First-principles data

Task: estimate the LDA (VWN) result for EuTe₂Zn (space group No. 166) (remark: doubtful).
Answer: electronic density of states near the Fermi level (within about 0.2 eV) 0.813 states/eV per atom and spin polarisation near the Fermi level 85.46 %

Q: What does DFT (LDA) give for tin monosulfide (space group No. 187)?
A: The electronic density of states near the Fermi level (within about 0.2 eV) is 0.257 states/eV per atom, the Fermi velocity averaged over the Fermi surface is 7.061 10⁵ m/s, the polycrystalline shear modulus in the Voigt-Reuss-Hill approximation is 17.80 GPa, the VRH Young's modulus is 48.27 GPa, the single-crystal elastic constant C11 is 57.65 GPa and the single-crystal elastic constant C12 is 40.75 GPa.
Measurements on SnS (Pnma) find a shear modulus of 23.1 GPa (at room temperature, from the speeds of sound, on a sintered polycrystal) and a Young's modulus of 39.6 GPa (ultrasonic pulse echo).

Q: What does DFT-PBEsol give for Hf2TiP2O (space group I4/mmm)?
A: The electronic density of states near the Fermi level (within about 0.2 eV) is 0.723 states/eV per atom.

Task: estimate the LDA (VWN) result for CrN₃Ti₂ (space group No. 164).
Answer: electronic density of states near the Fermi level (within about 0.2 eV) 0.525 states/eV per atom, spin polarisation near the Fermi level 19.45 % and largest local magnetic moment (spin contribution) 1.782 Bohr magnetons

Task: estimate the DFT (LDA) result for ReS₄Ti (space group No. 187).
Answer: electronic density of states near the Fermi level (within about 0.2 eV) 0.783 states/eV per atom

Q: What does PBE+D3(BJ) give for HfSe₂Te₂Zr (space group No. 6) (+2% strain applied along the [010] axis)?
A: The electronic density of states near the Fermi level (within about 0.2 eV) is 0.188 states/eV per atom, the strain-induced change in total energy is 2.524 meV/atom and the stress along the uniaxial loading direction (positive for tension) is 1.571 GPa.

Task: estimate the revPBE+D3(BJ) result for AgTe₃ (space group No. 229) (+0.75% strain applied along the [111] axis) (remark: doubtful).
Answer: electronic density of states near the Fermi level (within about 0.2 eV) 0.413 states/eV per atom and Fermi velocity averaged over the Fermi surface 8.094 10⁵ m/s

Task: estimate the vdW-DF-C09 result for gallium selenide (space group No. 216).
Answer: electronic density of states near the Fermi level (within about 0.2 eV) 0.667 states/eV per atom, Fermi velocity averaged over the Fermi surface 4.379 10⁵ m/s and relative energy vs. the P63mc polymorph 377.8 meV/atom

Q: What does DFT-PBEsol give for P₂RuZn (space group No. 160) (biaxially strained by +2.4% in the (0001) plane, cell otherwise fixed)?
A: The electronic density of states near the Fermi level (within about 0.2 eV) is 0.797 states/eV per atom, the Fermi velocity averaged over the Fermi surface is 3.399 10⁵ m/s, the strain-induced change in total energy is 15.04 meV/atom and the mean in-plane stress (negative in compression) is 5.258 GPa.

Task: estimate the AM05 result for AlInPSb (space group No. 160).
Answer: electronic density of states near the Fermi level (within about 0.2 eV) 0.059 states/eV per atom

Task: estimate the DFT-PBEsol result for CHf₃N₃Zr (space group No. 6).
Answer: electronic density of states near the Fermi level (within about 0.2 eV) 0.265 states/eV per atom

Task: estimate the r²SCAN+rVV10 result for Co₂Pd (space group No. 63) (moments aligned ferromagnetically).
Answer: electronic density of states near the Fermi level (within about 0.2 eV) 0.772 states/eV per atom, spin polarisation near the Fermi level -69.27 % and largest local magnetic moment (spin contribution) 1.971 Bohr magnetons

Task: estimate the DFT-r2SCAN result for CGeNb₂ (space group No. 194) (fixed Nb₂CIn cell).
Answer: electronic density of states near the Fermi level (within about 0.2 eV) 0.506 states/eV per atom

Task: estimate the PW91 result for L12 Ni₃Pt (space group No. 221).
Answer: electronic density of states near the Fermi level (within about 0.2 eV) 1.619 states/eV per atom, Fermi velocity averaged over the Fermi surface 2.538 10⁵ m/s, spin polarisation near the Fermi level -66.82 % and largest local magnetic moment (spin contribution) 0.739 Bohr magnetons

Task: estimate the LDA (VWN) result for Au₂InNiSn (space group No. 156).
Answer: electronic density of states near the Fermi level (within about 0.2 eV) 0.431 states/eV per atom

Q: What does PW91 give for MoVZn₆ (space group No. 123)?
A: The electronic density of states near the Fermi level (within about 0.2 eV) is 0.310 states/eV per atom.

Task: estimate the DFT-PBE result for Ni₂Pt₃Ru₅ (space group No. 10) (fixed Fe₅Pt₃Ni₂ cell).
Answer: electronic density of states near the Fermi level (within about 0.2 eV) 1.160 states/eV per atom

Task: estimate the DFT-PBEsol result for CaCoNiBi2 (space group I-4m2).
Answer: electronic density of states near the Fermi level (within about 0.2 eV) 0.893 states/eV per atom, spin polarisation near the Fermi level -39.93 % and largest local magnetic moment (spin contribution) 0.768 Bohr magnetons

Task: estimate the DFT-PBEsol result for GeHgNi₄ (space group No. 187).
Answer: electronic density of states near the Fermi level (within about 0.2 eV) 0.685 states/eV per atom

Task: estimate the WC result for a sheet of WVS4 (-3% biaxial strain in its plane).
Answer: electronic density of states near the Fermi level (within about 0.2 eV) 0.570 states/eV per atom

Q: What does DFT-r2SCAN give for CaNb₂O₆Sr (space group No. 44)?
A: The electronic density of states near the Fermi level (within about 0.2 eV) is 0.291 states/eV per atom.

Task: estimate the DFT-PBEsol result for a nanosheet of Ge₃HfS₂Se₆.
Answer: electronic density of states near the Fermi level (within about 0.2 eV) 0.272 states/eV per atom

Q: What does DFT-PBE give for AgBiCuSn (space group No. 156)?
A: The electronic density of states near the Fermi level (within about 0.2 eV) is 0.405 states/eV per atom.

Q: What does DFT-r2SCAN give for Ta2NbP3 (space group P-6)?
A: The electronic density of states near the Fermi level (within about 0.2 eV) is 0.379 states/eV per atom.